Calculated properties

With r²SCAN, we obtain for Pb2NaCuS2F2 (space group P-4m2) a volume per atom of 18 Å3/atom.
With DFT-LDA, we obtain for Cu9In2Ge (space group P4/mmm) ((110) biaxial strain, ε = +1%) a volume per atom of 13 Å3/atom.
Calculations on WVSTe3 (space group P3m1) (ferromagnetic) with rev-vdW-DF2 yield a volume per atom of 23 Å3/atom.
With HSE06+D3(BJ), we obtain for TaW2S2Se4 (space group P3m1) a volume per atom of 19 Å3/atom.
With DFT-LDA, we obtain for CF4 (space group C2/c) (at p = 2 GPa) a volume per atom of 10 Å3/atom. Experiment gives CF4 (C2/c) at ambient pressure a volume of 13.32 Å³/atom (diffraction).
With r²SCAN, we obtain for A15 Mo3Ge (space group Pm-3n) a volume per atom of 15 Å3/atom.
Calculations on RhPd3 (space group Pmmn) with GGA-PBEsol yield a volume per atom of 14 Å3/atom.
Calculations on MgV5O12 (space group C2) (+1% uniaxial strain parallel to [100]) with HSE yield a volume per atom of 14 Å3/atom.
Calculations on PbMn2Cl6 (space group P-31m) with GGA-PBEsol yield a volume per atom of 25 Å3/atom.
With PET-MAD-S 1.6 (machine-learned potential), we obtain for CaMoO3 (space group I4/mcm) a volume per atom of 12 Å3/atom. Experimentally, CaMoO3 (Pnma) has a volume of 11.84 Å³/atom (diffraction).
With GGA-PBEsol, we obtain for Ga2Al2NAs3 (space group P3m1) a volume per atom of 19 Å3/atom.
With rev-vdW-DF2, we obtain for TiZr2Se3Te3 (space group P3m1) a volume per atom of 26 Å3/atom.
With SevenNet-0 (machine-learned potential), we obtain for CrCo3 (space group I4/mmm) a volume per atom of 11 Å3/atom.
With PET-MAD-S 1.6+D3(BJ) (machine-learned potential), we obtain for Cs2SnCl4I2 (space group I4/mmm) a volume per atom of 35 Å3/atom.
With PET-MAD-S 1.6 (machine-learned potential), we obtain for Fr3RbCu4 (space group Pmmm) ((001) biaxial strain, ε = -0.5%) a volume per atom of 40 Å3/atom.
With PET-OMat-S (machine-learned potential), we obtain for Ru2Co11NiZn2 (space group I4/mmm) ((001) biaxial strain, ε = +1%) a volume per atom of 12 Å3/atom.
With SevenNet-l3i5 (machine-learned potential), we obtain for AgInTe2 (space group P21) a volume per atom of 35 Å3/atom. As measured, AgInTe2 (I-42d) has a volume of 33.02 Å³/atom (diffraction).
Calculations on Fe3Al2Si (space group P-3m1) ((0001) biaxial strain, ε = +1%) with r²SCAN yield a volume per atom of 11 Å3/atom.
With HSE, we obtain for HgBe4SSe4 (space group R3m) a volume per atom of 19 Å3/atom.
Calculations on C7H3F2N (space group P21/m) (at p = 6 GPa) with r2SCAN+D3(BJ)-ATM yield a volume per atom of 9 Å3/atom. In the lab, C7H3F2N (P21/m) at ambient pressure shows a volume of 11.80 Å³/atom (172 K, diffraction).
With r²SCAN, we obtain for GaIn3AlN5 (space group Imm2) a volume per atom of 14 Å3/atom.
Calculations on CrGeAl2 (space group I4/mmm) (at p = 15 GPa) with r²SCAN yield a volume per atom of 13 Å3/atom.
Calculations on GaAl3SbPAs2 (space group Imm2) (Imm2 order with 100% unlike pairs) with GGA-PBEsol yield a volume per atom of 24 Å3/atom.
With GGA-PBEsol, we obtain for IrCoPbO6 (space group P-31c) a volume per atom of 12 Å3/atom.
With PET-OMAD-S (machine-learned potential), we obtain for GaBN2 (space group R3m) a volume per atom of 9 Å3/atom.
With HSE, we obtain for NaVN2 (space group Fd-3m) a volume per atom of 17 Å3/atom.
Calculations on CGa4Cl6O (space group R3m) with r2SCAN+rVV10 yield a volume per atom of 25 Å3/atom.
With PET-OMat-S (machine-learned potential), we obtain for Hf2N (space group I41/amd) (+1.6% uniaxial strain parallel to [110]) a volume per atom of 16 Å3/atom.
With PET-MAD-S 1.6 (machine-learned potential), we obtain for Zr5Bi4 (space group P63/mcm) a volume per atom of 24 Å3/atom.
Calculations on CSe2 (space group Cmce) (at p = 1.5 GPa) with rVV10 yield a volume per atom of 25 Å3/atom.
Calculations on ordered Ta0.25Nb0.75N (space group P21/m) (at p = 3 GPa) with GGA-PBEsol yield a volume per atom of 10 Å3/atom.
With GGA-PBEsol, we obtain for La4WSe2S (space group Fmmm) a volume per atom of 27 Å3/atom.